Computed values

Ge1 N8 Si5 in #6 (-1.5% biaxial strain parallel to (001)) was studied in r²SCAN, where its hole mass (harmonic mean over directions) equals 1.156 m_e and its mean in-plane stress, positive in tension equals -7.400 GPa. Within MACE-MPA-0 (machine-learned potential), HfTiNb2N4 in Pmm2 (remark: without LO-TO splitting) is found to have a highest zone-center phonon of 607 cm-1. Cr1 O6 Re1 Sr2 in #225 (+3% biaxial strain parallel to (111)) was studied in GGA-PBE (remark: doubtful), where its density of states within about 0.2 eV of the Fermi level equals 0.267 states/eV per atom, its spin polarisation near the Fermi level equals -99.99 %, its largest spin moment on one atom equals 2.388 μB, its energy relative to the unstrained cell equals 19.12 meV/atom and its mean in-plane stress, positive in tension equals 8.389 GPa. Within GFN1-xTB (tight binding), Mo3 S7 Se1 V1 in #8 (P = 2 GPa) is found to have a density of states within about 0.4 eV of the Fermi level of 0.419 states/eV per atom. Within GGA-PBEsol, a sheet of O3 Pb1 Se1 (strained +1.5% along both in-plane axes) is found to have a hole mass (harmonic mean over directions) of 2.318 m_e. N5 Nb4 Ta1 in #12 was studied in optB88-vdW, where its volume equals 11.0 Å³/atom. CuInW2O8 in P2 (-1% uniaxial strain along [001]) was studied in GGA-PBE, where its volume equals 12.1 Å³/atom. When unstrained CuInW2O8 (C2/c) is measured, the volume is 11.68 Å³/atom (diffraction). Within HSE, As1 Ca1 Li1 in #189 is found to have a theoretical band gap of 1.99 eV. Mo3 P1 in #121 (-2.25% [001] uniaxial strain) was studied in GGA-PBEsol, where its lattice constant a equals 9.808 Å, its lattice constant c equals 4.692 Å, its density equals 9.383 g/cm³, its mean distance to the nearest neighbour equals 2.444 Å, its shortest distance from P to its first shell of neighbours equals 2.430 Å and its longest distance from P to its first shell of neighbours equals 2.489 Å. Experiment gives unstrained Mo3 P1 (tetragonal alpha-V3S type, I-42m) a = 9.791, c = 4.826 Å (300 K, powder XRD). Experiment gives unstrained Mo3 P1 (tetragonal, I-42m) a density of 9.07 g/cm³. Within PET-MAD-S 1.6+D3(BJ) (machine-learned potential), In2 S1 Se1 in #164 is found to have an elastic constant C44 of 9.79 GPa and a Poisson's ratio (Hill average) of 0.282. Al4 Ga1 P5 in #82 was studied in RPBE (remark: doubtful: it includes the strain energy of another functional's geometry), where its formation energy equals -0.58 eV/atom. Al1 As6 Ga6 Sb1 in #8 (-1.6% biaxial strain parallel to (001)) was studied in HSE06@PBE, where its theoretical smallest direct gap equals 1.068 eV. Within GGA-PBEsol, Ga3 N4 Sb1 in #38 is found to have a density of 6.294 g/cm³, a mean distance to the nearest neighbour of 1.982 Å, a lattice constant a of 3.180 Å, a lattice constant b of 6.963 Å, a lattice constant c of 9.221 Å and a mean distance from the Sb site to its 4 nearest neighbours of 2.205 Å. Within SCAN, C1 Nb1 P1 W1 in #51 (remark: doubtful: it includes the strain energy of another functional's geometry) is found to have a formation energy of -0.12 eV/atom. Bi6 Se1 Te5 in #156 was studied in PBE+D3(BJ), where its formation energy equals -0.23 eV/atom. Mg6 S5 Se1 in #156 (-2% biaxial strain parallel to (101̄0)) was studied in SevenNet-0 (machine-learned potential), where its volume equals 23.2 Å³/atom. Within GGA-PBE, Mn2 Pd1 Zn1 in #123 (+2.4% biaxial strain parallel to (001)) (remark: not the ground state) is found to have a lattice constant a of 3.196 Å, a lattice constant c of 5.837 Å, a density of 7.843 g/cm³, a mean distance to the nearest neighbour of 2.684 Å, a shortest distance from Pd to its first shell of neighbours of 2.704 Å and a longest distance from Pd to its first shell of neighbours of 3.196 Å. Within GGA-PBEsol, Ge1 O4 Si1 in #173 is found to have a volume of 16.2 Å³/atom. Ba1 O6 Pb1 Zr2 in #123 (-1.6% [001] uniaxial strain) was studied in GGA-PBEsol, where its lattice constant a equals 4.179 Å, its lattice constant c equals 8.189 Å, its density equals 7.234 g/cm³, its mean distance to the nearest neighbour equals 2.236 Å, its shortest distance from Zr to its first shell of neighbours equals 2.028 Å and its longest distance from Zr to its first shell of neighbours equals 2.089 Å. Within optB88-vdW, Hf1 Pt1 Te4 in #10 (remark: doubtful: it includes the strain energy of another functional's geometry) is found to have a formation energy of -0.47 eV/atom. FeNiB2 in I-4m2 (+3.6% biaxial strain in the (100) plane) was studied in SCAN, where its density of states within about 0.2 eV of the Fermi level equals 0.450 states/eV per atom, its spin polarisation near the Fermi level equals 13.27 % and its largest spin moment on one atom equals 1.977 μB. Within r²SCAN, Hf1 Si8 Ti7 in #6 (-0.8% [100] uniaxial strain) is found to have a volume of 15.0 Å³/atom. Ge1 O8 Si1 Zr2 in #82 (+3% biaxial strain parallel to (110)) was studied in PET-OMat-S (machine-learned potential), where its volume equals 10.8 Å³/atom. Within EAM (force field), Co1 Fe1 Pt1 in #156 is found to have a lowest optical phonon at the zone centre (negative if imaginary) of 75.56 cm⁻¹. Co1 Ir1 Ni2 Si4 in #6 was studied in MACE-MPA-0 (machine-learned potential), where its bulk modulus equals 172 GPa. In1 Li1 Pt1 Sn1 in #216 was studied in PET-MAD-S 1.6 (machine-learned potential), where its volume equals 18.0 Å³/atom. Within GGA-PBEsol, Au1 O2 Sc1 in #194 is found to have a volume of 13.6 Å³/atom. Within GGA-PBE, fcc Ca in Fm-3m (at 4 GPa) is found to have a density of states within about 0.2 eV of the Fermi level of 1.149 states/eV per atom and a mean Fermi velocity of 3.109 10⁵ m/s. Within WC, MnVO4 in P21/c (+2.4% biaxial strain in the (010) plane) is found to have a theoretical band gap of 0.00 eV. MoSSe in P-6m2 (+4.5% shear strain between [1-100] and [0001]) was studied in rev-vdW-DF2, where its mean distance to the nearest neighbour equals 2.473 Å, its shortest distance from Se to its first shell of neighbours equals 2.523 Å and its longest distance from Se to its first shell of neighbours equals 2.528 Å. Within GGA-PBEsol, Mn2 Ni3 Pd3 in #99 is found to have a density of states within about 0.2 eV of the Fermi level of 0.994 states/eV per atom, a spin polarisation near the Fermi level of -8.50 % and a largest spin moment on one atom of 3.532 μB. Within GGA-PBEsol, Cu1 S2 Zn1 in #26 (-2.25% [100] uniaxial strain) is found to have a density of states within about 0.2 eV of the Fermi level of 0.619 states/eV per atom.